tetragonal Cd2Pd5Ag [I4/mmm, No. 139] by r2SCAN => V/N 16.3 Å3/atom
trigonal Ge4Si7C [P3m1, No. 156], (0001) plane strained biaxially by -0.75% by HISS => V/N 18.8 Å3/atom
hexagonal SnTi4C2Se [P-6m2, No. 187], at 10 GPa by r2SCAN => V/N 13.4 Å3/atom
orthorhombic GeSn2Se2Te [Fmm2, No. 42] by OFR2 => V/N 26.4 Å3/atom
Mg3Pt3Al2 [Immm] by PET-OMat-S (machine-learned potential) => V/N 16.1 Å3/atom
monoclinic ZnCd4SeTe4 [Cm, No. 8] by Stillinger-Weber (force field) => V/N 31.5 Å3/atom
L10 PdFe by PBEsol => V/N 13.2 Å3/atom
monoclinic Hf5ScN6 [C2/m, No. 12], at 4 GPa by PET-OMat-S (machine-learned potential) => V/N 11.4 Å3/atom
triclinic Ga3In3NP4As [P1, No. 1], (010) plane strained biaxially by -0.75% by HSE06 => V/N 21.2 Å3/atom
hexagonal AuAgCs2Se2 [P-6m2, No. 187] by WC => V/N 31.5 Å3/atom
ScInPbCl6 [P312], +1% uniaxial strain along [0001] by MACE-MPA-0 (machine-learned potential) => V/N 34.1 Å3/atom
monoclinic Pb5SnS2Se4 [C2/m, No. 12] by PET-MAD-S 1.6 (machine-learned potential) => V/N 28.3 Å3/atom
hexagonal Pt2GeSi2 [P63/mmc, No. 194] by HSE03+SOC => V/N 16.3 Å3/atom
TaWTiS6 [Cm] by rev-vdW-DF2 => V/N 18.6 Å3/atom
Ca2SnN2 [C2/m] by r2SCAN => V/N 16.7 Å3/atom
monoclinic Hg2CdMg2Te5 [C2, No. 5] by PET-OMAD-S (machine-learned potential) => V/N 34.0 Å3/atom
orthorhombic TaYN2O [Pmc21, No. 26], at 20 GPa by MACE-MPA-0 (machine-learned potential) => V/N 11.7 Å3/atom
tetragonal TlZn2Nb [P4/mmm, No. 123] by r2SCAN => V/N 17.1 Å3/atom
trigonal C6H10O3 [P32, No. 145], at 4 GPa by SCAN+rVV10 => V/N 6.9 Å3/atom; vs lab value: C6H10O3 (P32) at ambient pressure: volume = 8.81 Å³/atom (180 K, diffraction)
hexagonal MoReP2 [P63/mmc, No. 194] by HSE06 => V/N 14.0 Å3/atom
triclinic C7H6IN3O4S2 [P1, No. 1] by rVV10 => V/N 11.8 Å3/atom
hexagonal SnGaZr4C2 [P-6m2, No. 187] by r2SCAN => V/N 17.5 Å3/atom
trigonal C6H16ClN [P31c, No. 159], at 0.5 GPa by CHGNet 0.3.0+D3(BJ) (machine-learned potential) => V/N 7.6 Å3/atom; vs lab value: C6H16ClN (P31c) at ambient pressure: volume = 8.60 Å³/atom (120 K, diffraction)
Ga3AlPAs3 [Pmm2], -3% uniaxial strain along [100] by SCAN => V/N 21.8 Å3/atom
Sr3Mg2Ag2Bi4 [P-3m1], +1.2% biaxial strain in the (0001) plane by PET-OMat-S (machine-learned potential) => V/N 32.4 Å3/atom
cubic AlBaBr6 [Fm-3m, No. 225] by PET-OMat-S (machine-learned potential) => V/N 46.9 Å3/atom
SiC [P-4m2], -0.5% biaxial strain in the (001) plane by r2SCAN => V/N 10.5 Å3/atom; vs lab value: unstrained SiC (51-layer polytype, R3m): volume = 10.34 Å³/atom (diffraction)
trigonal In6N5As [P31m, No. 157], -2.4% strain applied along the [11-20] axis by BEEF-vdW => V/N 17.9 Å3/atom
CrCl2 [P21] by r2SCAN+rVV10 => V/N 22.4 Å3/atom; vs lab value: CrCl2 (Pnnm): volume = 22.88 Å³/atom (diffraction)
tetragonal TcTlCsFCl5 [P4mm, No. 99] by r2SCAN+SOC => V/N 27.3 Å3/atom
trigonal Al2FeV3C2 [P3m1, No. 156], (0001) plane strained biaxially by +1% by PET-OMat-S (machine-learned potential) => V/N 11.8 Å3/atom
monoclinic WMn3O8 [P2, No. 3] by r2SCAN (remark: not the ground state) => V/N 10.2 Å3/atom